{"formula": "Rb2S3 (dirubidium trisulfide)", "sg": "#36", "xc": "r²SCAN+rVV10", "volume [Å³/atom]": 29.5, "observed": "volume 30.28 Å³/atom (diffraction)"}
{"formula": "Ag2SnTe2", "sg": "#166", "xc": "HSEsol", "volume [Å³/atom]": 27.2}